Calculated properties

1. monoclinic NiTi₂Mo₇S₁₈ in No. 8: r2SCAN meta-GGA volume 18 Å³/atom
2. BaThNb4Si4C2 in P4/mmm: r2SCAN meta-GGA volume 18 Å³/atom
3. CeTbSe3 in Fddd: r2SCAN meta-GGA volume 32 Å³/atom
4. monoclinic Mo₅OsSi₁₂ in No. 12: r2SCAN meta-GGA volume 13 Å³/atom
5. tetragonal NdZnAsO in No. 129: r2SCAN meta-GGA volume 18 Å³/atom
6. orthorhombic BaYCuTe₃ in No. 63: r2SCAN meta-GGA volume 32 Å³/atom; vs experimental value: volume = 30.44 Å³/atom (diffraction)
7. triclinic Cu₃Nb₂O₈ in No. 2: r²SCAN+U volume 12 Å³/atom
8. tetragonal LaCo₂Al₂ in No. 139: r2SCAN meta-GGA volume 17 Å³/atom
9. monoclinic Lu₂Hf₃ in No. 11: r2SCAN meta-GGA volume 24 Å³/atom
10. tetragonal CaCuF₄ in No. 140: r²SCAN+U volume 12 Å³/atom; vs experimental value: volume = 12.43 Å³/atom (diffraction)
11. triclinic Cu₉O₈(O₂) in No. 2: r²SCAN+U+rVV10 volume 10 Å³/atom
12. Nb6As5S4 in P-62m: B3LYP volume 20 Å³/atom